First-principles data

## B2 NiAl [Pm-3m]
optB86b-vdW results
average volume per atom: 11.9 Å³ per atom
observed: volume = 11.96 Å³/atom (diffraction)